At the HSE level, AsMgNa [Pnma] shows a theoretical direct band gap of 1.77 eV, a density of 3.12 g/cm3 and an energy relative to competing phases of -90 meV atom⁻¹. At the GGA-PBEsol level, CaSn6Te2 [P-3m1] shows a formation energy per atom of -0.3 eV atom⁻¹. According to a calculation of effective masses (r2SCAN on HSE06+D3's structure, without spin-orbit coupling), H2S3Sr2 [P-3m1] has a smallest principal effective mass of holes of 1.11 m_e, a largest principal effective mass of holes of 2.34 m_e, an energy separation between the highest and second-highest valence bands at the VBM k-point of 0.00 eV, a smallest vertical gap to the next band up among states near the conduction band edge of 2.15 eV and a minimum energy spacing between the highest and second-highest valence bands near the band edge of 0.00 eV. According to r²SCAN, Au11K3Pt4 [P6/mmm] has an average volume per atom of 21 A^3/atom. Experimentally, CaAl2O4 (P21/c) has a formation enthalpy of -2323 kJ/mol (298 K). According to HSE, dmitryivanovite (calcium monoaluminate) has a formation energy per atom of -3.2 eV atom⁻¹. In the lab, PbTe (Fm-3m) shows a volume of 33.36 Å³/atom (120 K, diffraction). At the r²SCAN level, rock-salt lead(II) telluride [Fm-3m] shows an average volume per atom of 35 A^3/atom. Measurements on SnF2 (monoclinic, C2/c) find a formation enthalpy of -649 kJ/mol. At the rev-vdW-DF2 level, tin(II) fluoride [C2/c] shows a formation energy per atom of -2.4 eV atom⁻¹. At the r2SCAN+rVV10 level, MoO4Sc [C2/m] shows a net magnetic moment μ of 0.0 μB per atom. At the rev-vdW-DF2 level, Li2CdF4 [C2/m] shows an average volume per atom of 13 A^3/atom. At the r2SCAN+rVV10 level, CsP2Rh2 [I4/mmm] (wavelength: 633, thickness: 10) shows a chroma C* of 9, a solar absorptance of a flat surface of 62 %, a luminous transmittance in daylight (10 nm film) of 43 %, a spectral width of the hyperbolic region of 0.26 eV and a difference in %R between polarizations (λ = 633 nm) of 2 points. According to r2SCAN+rVV10, Al3H3Li4 [R-3m] has a net magnetic moment μ of 0.0 μB per atom. At the r2SCAN's bands with HSE06's correction to the gap (with spin-orbit coupling) level, BaH6Pt [R-3m] (temperature: 600, doping: 21) shows a theoretical band gap (+) or band overlap (−) with spin–orbit coupling of 3.72 eV.